{"formula": "rhombohedral SrCu2Ag3", "sg": "R3m, #160", "xc": "r2SCAN", "ρ_calc [g/cm³]": 7.782, "avg. NN distance rNN [Å]": 2.769, "unit cell dimension a [Å]": 5.614, "cell parameter along the c axis [Å]": 12.62, "mean separation ⟨d⟩ between silver and its 6 closest neighbors [Å]": 2.757, "mean separation ⟨d⟩ between copper and its 6 closest neighbors [Å]": 2.858}
{"formula": "K3Au2I", "sg": "P4/mmm", "xc": "r2SCAN", "ρ_calc [g/cm³]": 5.254, "avg. NN distance rNN [Å]": 3.493, "unit cell dimension a [Å]": 4.096, "cell parameter along the c axis [Å]": 12.02, "average K-site bond length (14 nearest neighbors) [Å]": 3.756}
{"formula": "gamma-H4NBr", "sg": "P4/nmm", "xc": "HSE06+D3", "ρ_calc [g/cm³]": 2.419, "avg. NN distance rNN [Å]": 1.254, "unit cell dimension a [Å]": 5.720, "cell parameter along the c axis [Å]": 4.110, "mean separation ⟨d⟩ between bromine and its 4 closest neighbors [Å]": 2.366, "lab value": "a = 5.826, c = 4.136 Å (diffraction); H4NBr (solid, Pm-3m): density 2.4314 g/cm³ (300 K, cubic)"}
{"formula": "tetragonal NiAl5", "sg": "I4/mcm, #140", "xc": "r2SCAN", "ρ_calc [g/cm³]": 3.462, "avg. NN distance rNN [Å]": 2.517, "unit cell dimension a [Å]": 6.167, "cell parameter along the c axis [Å]": 9.767, "average Ni-site bond length (10 nearest neighbors) [Å]": 2.532}
{"formula": "orthorhombic Ca2GaSn", "sg": "Amm2, #38", "xc": "r2SCAN", "ρ_calc [g/cm³]": 3.935, "avg. NN distance rNN [Å]": 2.992, "unit cell dimension a [Å]": 4.346, "b-axis lattice constant [Å]": 4.591, "cell parameter along the c axis [Å]": 11.36, "average Ca-site bond length (7 nearest neighbors) [Å]": 3.274}
{"formula": "tetragonal Cu2GaFeTe4", "sg": "I-4, #82", "xc": "PBEsol", "ρ_calc [g/cm³]": 6.128, "avg. NN distance rNN [Å]": 2.546, "unit cell dimension a [Å]": 5.919, "cell parameter along the c axis [Å]": 11.80, "average Fe-site bond length (4 nearest neighbors) [Å]": 2.531}
{"formula": "rhombohedral Sr2ZnAl", "sg": "R3m, #160", "xc": "r2SCAN", "ρ_calc [g/cm³]": 3.083, "avg. NN distance rNN [Å]": 2.984, "unit cell dimension a [Å]": 4.490, "cell parameter along the c axis [Å]": 24.77, "average Zn-site bond length (3 nearest neighbors) [Å]": 2.592}
{"formula": "orthorhombic YSBr", "sg": "Pmmn, #59", "xc": "rVV10", "ρ_calc [g/cm³]": 3.803, "avg. NN distance rNN [Å]": 2.766, "unit cell dimension a [Å]": 4.095, "b-axis lattice constant [Å]": 5.397, "cell parameter along the c axis [Å]": 7.938, "average Y-site bond length (6 nearest neighbors) [Å]": 2.776, "lab value": "density 3.79 g/cm³ (FeOCl type, X-ray density)"}